{"compound": "mercury chromium selenide (HgCr2Se4)", "space_group": "Fd-3m", "method": "r2SCAN+D3", "remark": "D3 may have made this false", "spin magnetic moment of Cr [Bohr magnetons]": 2.93, "observed": "ordered moment = 3 μB (for Cr, 2 K, saturation magnetization per Cr ion)"}
{"compound": "IrGe", "space_group": "Pnma", "method": "BLYP", "volume per atom [Å3/atom]": 17.2, "observed": "volume = 15.37 Å³/atom (diffraction)"}
{"compound": "cubic double perovskite barium magnesium tungstate", "method": "HSEsol", "volume per atom [Å3/atom]": 12.9, "observed": "volume = 13.32 Å³/atom (diffraction)"}
{"compound": "rock-salt lanthanum nitride", "method": "r2SCAN+rVV10", "volume per atom [Å3/atom]": 18.5, "observed": "volume = 18.62 Å³/atom (diffraction)"}
{"compound": "GdRh2Si2", "space_group": "I4/mmm", "method": "LAK", "spin magnetic moment of Gd [Bohr magnetons]": 7.12}
{"compound": "platinum(II) sulfide (PtS)", "space_group": "P42/mmc", "method": "AM05", "lattice parameter a [angstrom]": 3.484, "unit-cell edge length c [angstrom]": 6.043, "observed": "a = 3.477 Å (tetragonal)"}
{"compound": "Ba5(BO3)3F", "space_group": "Pnma", "method": "PBE0", "calculated E_gap [eV]": 6.35, "observed": "optical gap = 5.42 eV (orthorhombic, Sr5(BO3)3F type, single crystal, 80 K, optical absorption)"}
{"compound": "kamiokite (Fe2Mo3O8)", "method": "DFT (r2SCAN)", "remark": "in its own antiferromagnetic order", "total magnetic moment per atom [μ_B/atom]": 0.00}
{"compound": "C15 ZrFe2", "space_group": "Fd-3m", "method": "MS2", "volume per atom [Å3/atom]": 14.2, "observed": "volume = 14.83 Å³/atom (diffraction)"}
{"compound": "beryllium iodide (BeI2)", "space_group": "I41/acd", "method": "PBE0", "remark": "it relaxed far from the starting structure", "E_form [eV/atom]": -0.69, "observed": "BeI2 (phase not stated): formation enthalpy = -192.5 kJ/mol, or -0.665 eV/atom (298.15 K)"}
{"compound": "Fe3Al2Si3O12", "space_group": "Ia-3d", "method": "DFT-LDA", "spin magnetic moment of Fe [Bohr magnetons]": 3.40}
{"compound": "YBCO (Ba2YCu3O7)", "method": "DFT (r2SCAN)", "remark": "the same as without the splitting, since it is a metal in r²SCAN", "highest zone-center phonon frequency with LO-TO splitting [1/cm]": 576}
{"compound": "α-germanium selenide", "method": "hybrid DFT (HSE06)", "lattice parameter a [angstrom]": 11.082, "unit cell dimension b [angstrom]": 3.804, "unit-cell edge length c [angstrom]": 4.559, "observed": "a = 10.828, b = 3.834, c = 4.382 Å (orthorhombic Pnma, 300 K, Pnma setting, powder XRD, on the paper's own axes)"}
{"compound": "Bi2I4O13", "space_group": "P212121", "system": "r²SCAN-relaxed geometry", "method": "LAK", "calculated min. direct gap [eV]": 3.78}
{"compound": "potassium tetrasilicate (K2Si4O9)", "space_group": "P63/m", "method": "PET-OMATPES (a learned potential that was trained on r2SCAN), at its own relaxed structure and not DFT's", "volume per atom [Å3/atom]": 12.0, "observed": "volume = 12.00 Å³/atom (diffraction)"}
{"compound": "PdSe", "space_group": "P42/mbc", "method": "r2SCAN-L", "lattice parameter a [angstrom]": 11.767, "unit-cell edge length c [angstrom]": 7.105, "observed": "a = 11.565, c = 6.998 Å (153 K, diffraction)"}
{"compound": "hcp terbium", "method": "r2SCAN0", "bulk modulus B0 [GPa]": 43, "observed": "bulk modulus = 38.7 GPa (CRC handbook value)"}
{"compound": "copper diphosphide (CuP2)", "space_group": "P21/c", "method": "BEEF-vdW", "calculated min. direct gap [eV]": 0.97}
{"compound": "rock-salt lithium chloride", "method": "PET-OMAD, harmonic, on a structure that the potential relaxed and DFT didn't", "frequency of the q = 0 transverse optical mode [1/cm]": 199, "observed": "zone-centre TO phonon = 191 cm⁻¹ (table mostly at 300 K)"}
{"compound": "chalcopyrite silver gallium sulfide", "method": "r2SCAN+D3", "isotropic shear modulus [GPa]": 19.0, "Young's modulus of a randomly oriented polycrystal [GPa]": 52.2, "effective isotropic Poisson ratio": 0.378, "stiffness matrix element C11 [GPa]": 93.5, "stiffness matrix element C12 [GPa]": 64.1, "stiffness matrix element C13 [GPa]": 62.8, "observed": "shear modulus = 19 GPa, Young's modulus = 52 GPa, Poisson's ratio = 0.37, C11 = 87.9 GPa (chalcopyrite, Brillouin scattering), C12 = 58.4 GPa (tetragonal, single crystal, 298 K), C13 = 59.2 GPa (tetragonal, single crystal, 298 K)"}
{"compound": "titanium tin carbide MAX phase", "method": "rVV10", "volume per atom [Å3/atom]": 15.3}
{"compound": "La3Ni", "space_group": "Pnma", "method": "revPBE", "E_form [eV/atom]": -0.19, "observed": "formation enthalpy = -52.1 kJ/mol"}
{"compound": "K2Ca(CO3)2", "space_group": "R-3m", "method": "revPBE+D3", "isotropic shear modulus [GPa]": 21.5, "Young's modulus of a randomly oriented polycrystal [GPa]": 55.7, "effective isotropic Poisson ratio": 0.294, "stiffness matrix element C11 [GPa]": 116, "stiffness matrix element C12 [GPa]": 36.4, "stiffness matrix element C13 [GPa]": 24.7}
{"compound": "α-ferric oxide", "space_group": "R-3c", "method": "DFT (r2SCAN)", "isotropic shear modulus [GPa]": 88.9, "Young's modulus of a randomly oriented polycrystal [GPa]": 234, "effective isotropic Poisson ratio": 0.315, "stiffness matrix element C11 [GPa]": 352, "stiffness matrix element C12 [GPa]": 164, "stiffness matrix element C33 [GPa]": 313, "observed": "shear modulus = 91 GPa, Young's modulus = 200 GPa (hematite, approximate), Poisson's ratio = 0.308 (hematite, polycrystal, 298 K, ultrasonic interferometry), C11 = 355.9 GPa (single crystal, 298 K, ultrasonic), C33 = 299.2 GPa (single crystal, 298 K, ultrasonic)"}
{"compound": "Zn2MoO4(SeO3)", "space_group": "P21", "method": "SCAN", "volume per atom [Å3/atom]": 13.8, "observed": "volume = 13.87 Å³/atom (293 K, diffraction)"}
{"compound": "C1b MnNiSb", "method": "PBE+D3", "lattice parameter a [angstrom]": 5.841, "observed": "a = 5.93 Å (single crystal)"}
{"compound": "scheelite-type lead molybdate", "method": "AM05", "remark": "without LO-TO splitting", "highest phonon wavenumber at q = 0 (without LO–TO splitting) [1/cm]": 870, "observed": "highest zone-centre phonon = 866 cm⁻¹ (powder, Raman)"}
{"compound": "pyrophanite (manganese titanate)", "method": "LAK", "volume per atom [Å3/atom]": 11.0, "observed": "volume = 10.89 Å³/atom (diffraction)"}
{"compound": "rutile-type manganese(II) fluoride", "method": "optB88-vdW", "stiffness matrix element C33 [GPa]": 157, "stiffness matrix element C44 [GPa]": 25.9, "stiffness matrix element C66 [GPa]": 66.7, "observed": "C33 = 169.1 GPa (single crystal, 200 K, ultrasonic velocity), C44 = 30.9 GPa (295 K, average of earlier room-temperature measurements), C66 = 69.7 GPa (295 K, average of earlier room-temperature measurements)"}
{"compound": "calcite (calcium carbonate)", "method": "DFT (PBE)", "calculated min. direct gap [eV]": 5.15}
{"compound": "thallium(I) sulfide (Tl2S)", "space_group": "R3", "method": "r2SCANh", "E_form [eV/atom]": -0.45, "observed": "Tl2S (R-3): formation enthalpy = -97.1 kJ/mol (298 K)"}
{"compound": "rock-salt silver fluoride", "method": "rev-vdW-DF2", "lattice parameter a [angstrom]": 4.953, "observed": "a = 4.92 Å (rocksalt, 298 K)"}